compound & symmetry & system & theory & remark & result & experiment \\
\hline
Co2NbGa & Fm-3m & (111) surface & r2SCAN+rVV10 & - & surface energy 3.06 J/m^2 & - \\
Er$_{4}$CuS$_{3}$ & Pm$\bar{3}$m, #221 & neutral copper vacancy, Cu-rich & r2SCAN meta-GGA & - & ΔE$_{f}$ 0.53 eV & - \\
BiScSe & P4/nmm & - & r2SCAN meta-GGA & - & density ρ 7.18 g/cm^3; E$_{compound}$ − E$_{competing}$ phases 124 meV atom⁻¹; cohesive energy per atom 4.10 eV atom⁻¹; DOS at E$_{F}$ 0.46 per eV per atom & - \\
orthorhombic ZnSiN$_{2}$ & Pna2$_{1}$, #33 & - & r2SCAN meta-GGA & - & V/N 10.3 A^3/atom & - \\
kesterite Cu$_{2}$BeSnSe$_{4}$(101) surface & - & - & r2SCAN+rVV10 & - & surface energy 0.58 J/m^2 & - \\
CrCo4 & I4/m & - & r2SCAN meta-GGA & - & shear modulus 105 GPa; modulus of elasticity 258 GPa & - \\
Ga$_{3}$AlO$_{6}$(010) surface & P$\bar{1}$, #2 & - & r2SCAN meta-GGA & - & E$_{vac}$ − E$_{VBM}$ 7.20 eV & - \\
HfTiRu2 & Fm-3m & - & r2SCAN meta-GGA & - & magnetization M 0.00 μB per atom & - \\
Sm$_{2}$Pt$_{9}$Al$_{3}$ & C2/c, #15 & - & r2SCAN meta-GGA & - & density ρ 15.04 g/cm^3; E$_{compound}$ − E$_{competing}$ phases 5 meV atom⁻¹; DOS at E$_{F}$ 0.36 per eV per atom & - \\
BaGaAlO$_{4}$ & C2, #5 & - & an estimate of Ce³⁺'s light (r2SCAN+U ΔSCF and a learned potential's force constants) & in a strongly distorted host & estimated Stokes shift for trivalent cerium 0.31 eV; estimated FWHM of each of the two Ce³⁺ emission bands at 300 K 219 meV & - \\
HgZn$_{4}$Te$_{5}$ & R3m, #160 & - & HSE06+D3 & - & calculated smallest valence-to-conduction band separation at the same k-point 1.46 eV; calculated band gap in the presence of spin-orbit coupling 1.15 eV; density ρ 6.36 g/cm^3; E$_{compound}$ − E$_{competing}$ phases 12 meV atom⁻¹ & - \\
MgCdSi$_{2}$As$_{4}$ & I$\bar{4}$, #82 & nickel-for-silicon substitution & r2SCAN, against HSE06's band edges & - & E$_{C}$ − E$_{D}$ 1.59 eV; acceptor ionisation energy (E$_{A}$ − E$_{V}$) 0.54 eV; deepest defect level measured from the nearest band edge 0.59 eV; defect luminescence band maximum 1.13 eV; classical capture barrier height in the configuration coordinate diagram 1.98 eV & - \\
Cu$_{2}$CdSnTe$_{2}$S$_{2}$ & C2, #5 & - & r2SCAN meta-GGA & - & shear modulus 23 GPa; modulus of elasticity 60 GPa & - \\
Zr$_{3}$Mn$_{2}$Ga$_{6}$ & Pmmn, #59 & - & r2SCAN meta-GGA & - & elongation of the equilibrium morphology 1.03; flatness of the equilibrium crystal habit 1.057; Wulff area ratio A$_{hkl}$/A$_{total}$ for the dominant form 22 %; mean specific surface energy of the Wulff polyhedron 1.59 J/m^2; ΔE$_{f}$ (5 nm particle) -0.333 eV atom⁻¹; sphericity of the equilibrium crystal shape 0.96 & - \\
Ni$_{3}$Pd$_{4}$ & C2/m, #12 & - & r2SCAN meta-GGA & - & elongation of the equilibrium morphology 1.004; flatness of the equilibrium crystal habit 1.01; mean specific surface energy of the Wulff polyhedron 1.63 J/m^2; ΔE$_{f}$ (5 nm particle) 0.209 eV atom⁻¹; sphericity of the equilibrium crystal shape 0.92 & - \\
GaSiTe & R$\bar{3}$m, #166 & - & HSE06 hybrid DFT & - & V/N 28.4 A^3/atom & - \\
CdZnS$_{2}$(100) surface & P$\bar{4}$m2, #115 & - & r2SCAN meta-GGA & - & surface energy 0.49 J/m^2 & - \\
ScGe & Cmcm, #63 & - & r2SCAN+rVV10 & - & V/N 18.9 A^3/atom & - \\
Y5Au2Si2 & Cmce & (201) surface & r2SCAN meta-GGA & - & electron work function 3.43 eV & - \\
Hf$_{2}$MnSi$_{2}$ & C2/m, #12 & - & r2SCAN meta-GGA & - & magnetization M 0.00 μB per atom & - \\
Hf$_{6}$N$_{5}$ & C2/m, #12 & boron in an interstitial position & r2SCAN meta-GGA & - & B binding energy (one added atom) 1.60 eV; excess volume of the cell with one added B atom over the pristine cell 5.1 Å³; Δμ$_{tot}$ of the cell upon incorporation of a single B atom 0.00 Bohr magnetons & - \\
CdC$_{6}$H$_{6}$O$_{6}$N$_{2}$·5H$_{2}$O & C2/c, #15 & - & r2SCAN+rVV10 & - & electron polaron level below the CBM 2.20 eV; stabilization energy due to electron self-trapping 0.98 eV & - \\
Pd$_{14}$Ru$_{2}$NTe$_{16}$ & Amm2, #38 & no spin & r2SCAN meta-GGA & - & formation energy from the elements -0.24 eV atom⁻¹ & - \\
Mg2IrSi & P63/mmc & (0001) surface & DFT-LDA & - & surface energy 0.99 J/m^2 & - \\
Ba$_{4}$Ta$_{2}$O$_{9}$ & P6$_{3}$/m, #176 & - & a search for surface states (r2SCAN) & - & calculated in-gap extent of occupied surface states above the bulk VBM 0.04 eV & - \\
Pu$_{2}$Ir$_{3}$Ga & R$\bar{3}$m, #166 & - & r2SCAN meta-GGA & - & rms electron velocity at the Fermi level 2.23 10⁵ m/s; plasma energy along the a direction 2.94 eV; Drude plasma frequency for E ∥ b 2.94 eV; ω$_{p}$,c 3.37 eV & - \\
AgCoPO$_{4}$ & P$\bar{1}$, #2 & neutral oxygen vacancy & r2SCAN+U & - & vacancy-induced change in total magnetic moment 0.00 Bohr magnetons & - \\
Sr$_{16}$YSc$_{31}$O$_{64}$ & Cm, #8 & - & r2SCAN meta-GGA & - & density ρ 4.58 g/cm^3; E$_{compound}$ − E$_{competing}$ phases 34 meV atom⁻¹; cohesive energy per atom 6.64 eV atom⁻¹ & - \\
ZnC$_{4}$O$_{4}$N$_{6}$H$_{10}$Cl$_{2}$ & P2$_{1}$/c, #14 & - & HSE06+D3 & - & V/N 10.2 A^3/atom & volume 10.23 Å³/atom (diffraction) \\
ZrRhP & Pnma, #62 & - & r2SCAN meta-GGA & - & formation energy from the elements -1.39 eV atom⁻¹ & - \\
AgHg$_{2}$BSe$_{4}$ & Pmn2$_{1}$, #31 & - & r2SCAN+rVV10 & - & formation energy from the elements -0.18 eV atom⁻¹ & - \\
MgBeS2 & I-42d & - & HSE06 with spin-orbit coupling where it matters, averaged at 300 K, over all directions & - & direction-averaged hole mass from HSE06 1.11 mₑ & - \\